{"formula": "YInO3", "sg": "P63cm", "xc": "r2SCAN+rVV10", "static k value": 12.3, "measured": "static permittivity = 10 (hexagonal, 298 K, impedance analysis)"}
{"formula": "delta-CsPbI3", "sg": "Pnma", "xc": "rev-vdW-DF2", "a-axis lattice constant [Å]": 10.449, "lattice parameter b [Å]": 4.805, "c-axis length [Å]": 17.766, "measured": "a = 10.455, b = 4.801, c = 17.773 Å (powder X-ray diffraction, on the paper's own axes)"}
{"formula": "cubic EuB6 (europium boride)", "sg": "Pm-3m", "xc": "DFT (LDA)", "bulk modulus K [GPa]": 167, "measured": "bulk modulus = 167 GPa (single crystal, 200 K, ultrasonic)"}
{"formula": "ThSi2-type BaGe2", "xc": "LAK", "a-axis lattice constant [Å]": 4.856, "c-axis length [Å]": 15.035, "measured": "a = 4.755, c = 14.73 Å (alpha-ThSi2 type, high-pressure phase, X-ray diffraction)"}
{"formula": "β-Ti3Au", "xc": "r2SCAN-L", "V/N [A^3/atom]": 16.6, "measured": "volume = 16.54 Å³/atom (diffraction)"}
{"formula": "rock-salt MgS", "sg": "Fm-3m", "xc": "BLYP", "V/N [A^3/atom]": 18.5, "measured": "volume = 17.61 Å³/atom (diffraction)"}
{"formula": "orthorhombic CaGeO3 perovskite", "xc": "PET-OMat, Reuss's bound at 300 K, on a structure that the potential relaxed and DFT didn't", "bulk modulus K [GPa]": 154, "measured": "bulk modulus = 194 GPa (GdFeO3-type perovskite, isothermal, from high-pressure compression)"}
{"formula": "c-BP", "xc": "optB86b-vdW", "single-crystal elastic constant C33 [GPa]": 339, "single-crystal elastic constant C44 [GPa]": 185, "single-crystal elastic constant C66 [GPa]": 185, "measured": "C44 = 160 GPa (293 K)"}
{"formula": "chalcocyanite (CuSO4)", "xc": "revPBE", "remark": "it relaxed far from the starting structure", "static k value": 10.5, "measured": "static permittivity = 10.3 (298 K)"}
{"formula": "orthorhombic Li2CdGeS4", "sg": "Pmn21", "case": "r²SCAN-relaxed geometry", "xc": "LC-ωPBE", "computed smallest valence-to-conduction band separation at the same k-point [eV]": 8.48, "measured": "band gap = 3.1 eV (powder, diffuse reflectance)"}
{"formula": "eitelite Na2Mg(CO3)2", "xc": "DFT (r2SCAN)", "orientation-averaged shear modulus G [GPa]": 42.3, "polycrystalline elastic modulus E [GPa]": 107, "isotropic Poisson's ratio": 0.271, "single-crystal elastic constant C11 [GPa]": 188, "single-crystal elastic constant C12 [GPa]": 48.6, "single-crystal elastic constant C13 [GPa]": 36.8}
{"formula": "Ta", "sg": "Im-3m", "xc": "r2SCAN0", "V/N [A^3/atom]": 18.0, "measured": "volume = 18.01 Å³/atom (diffraction)"}
{"formula": "skutterudite CoSb3", "xc": "vdW-DF3-opt2", "bulk modulus K [GPa]": 89, "measured": "bulk modulus = 84 GPa (skutterudite)"}
{"formula": "pyrite-type OsSe2", "xc": "hybrid DFT (HSE06)", "computed band-gap energy [eV]": 0.75}
{"formula": "monoclinic InSb2S4Cl", "sg": "C2/m", "xc": "r2SCAN+rVV10", "atomization energy per atom [eV per atom]": 3.35}
{"formula": "6H-perovskite Ba3MgSb2O9", "xc": "r2SCAN+rVV10", "formation energy [eV per atom]": -2.61}
{"formula": "tetragonal Tl2CdSnSe4 (thallium cadmium tin selenide)", "sg": "I-42m", "case": "geometry: r2SCAN-rVV10", "xc": "evGW0", "computed smallest valence-to-conduction band separation at the same k-point [eV]": 1.63, "measured": "band gap = 1.39 eV (optical)"}
{"formula": "Ca4Al6WO16", "sg": "I-43m", "xc": "HSE06, corrected for spin-orbit coupling", "computed smallest valence-to-conduction band separation at the same k-point [eV]": 5.54}
{"formula": "tetragonal CeRhIn5 intermetallic", "sg": "P4/mmm", "xc": "optB88-vdW", "V/N [A^3/atom]": 23.9}
{"formula": "tetragonal HfGeO4", "sg": "I41/a", "xc": "PBE0", "single-crystal elastic constant C33 [GPa]": 342, "single-crystal elastic constant C44 [GPa]": 85.2, "single-crystal elastic constant C66 [GPa]": 117}
{"formula": "Nb5Ge3", "sg": "I4/mcm", "xc": "optB86b-vdW", "formation energy [eV per atom]": -0.51}
{"formula": "rhombohedral Sr3Cr2O8 (strontium chromium oxide)", "sg": "R-3m", "xc": "r2SCANh", "computed band-gap energy [eV]": 1.50}
{"formula": "alpha-Cr2O3", "xc": "DFT (LDA)", "local spin moment on Cr [μB]": 1.88, "measured": "ordered moment = 2.76 μB (for Cr, extrapolated to 0 K)"}
{"formula": "tetragonal KAg2SbS4", "sg": "I-42m", "xc": "MS2", "a-axis lattice constant [Å]": 6.837, "c-axis length [Å]": 8.703, "measured": "a = 6.886, c = 8.438 Å (diffraction)"}
{"formula": "tetragonal KCuF3", "sg": "I4/mcm", "xc": "HSE06+D3", "computed band-gap energy [eV]": 4.47}
{"formula": "rhombohedral Na3Li(SO4)2·6H2O", "sg": "R3c", "xc": "revPBE", "V/N [A^3/atom]": 10.8}
{"formula": "hexagonal close-packed Lu", "xc": "AM05", "net magnetization [μB/atom]": 0.00}
{"formula": "monoclinic RbBa2P5O15", "sg": "Pc", "xc": "HSEsol", "computed band-gap energy [eV]": 7.16}
{"formula": "PrScO3", "sg": "Pnma", "case": "on the r2SCAN structure", "xc": "PBEsol-1/2", "remark": "4f levels left out", "computed smallest valence-to-conduction band separation at the same k-point [eV]": 6.51, "measured": "band gap = 4.74 eV"}
{"formula": "zinc-blende GaAs", "sg": "F-43m", "case": "on the r2SCAN structure", "xc": "G₀W₀@PBE", "computed band-gap energy [eV]": 1.20, "measured": "band gap = 1.42 eV (sphalerite, 298 K)"}
{"formula": "rutile MnF2", "sg": "P42/mnm", "xc": "optB86b-vdW", "remark": "without LO-TO splitting", "highest phonon wavenumber at q = 0 (without LO–TO splitting) [1/cm]": 454, "measured": "highest zone-centre phonon = 480.5 cm⁻¹ (rutile, antiferromagnetic, 5 K, Raman scattering)"}
{"formula": "monoclinic BaGa2Ge2O8", "sg": "P21/c", "xc": "HSE06+D3", "electronic contribution to the dielectric constant": 2.77}